Crystal	Space group	Case	Theory	Result	lab value
TaW$_{3}$Mo$_{4}$	Pmmm	-1.5% (100) biaxial strain	PET-OMat-S (machine-learned potential)	average volume per atom 15.9 A^3/atom	-
Cu$_{3}$Sn	I4/mmm	-	DFT (PBEsol)	300 K lattice-scattering resistivity in the basal plane 5.321 μΩ cm; phonon-limited electrical resistivity ρ$_{c}$ at 300 K 6.186 μΩ cm; e-ph coupling constant 0.260; electronic mean free path at T = 300 K 17.73 nm	Cu3Sn (Cmcm): resistivity = 8.93 μΩ cm (polycrystal, 295 K, van der Pauw); Cu3Sn (phase not stated): resistivity = 8.93 μΩ cm (298 K)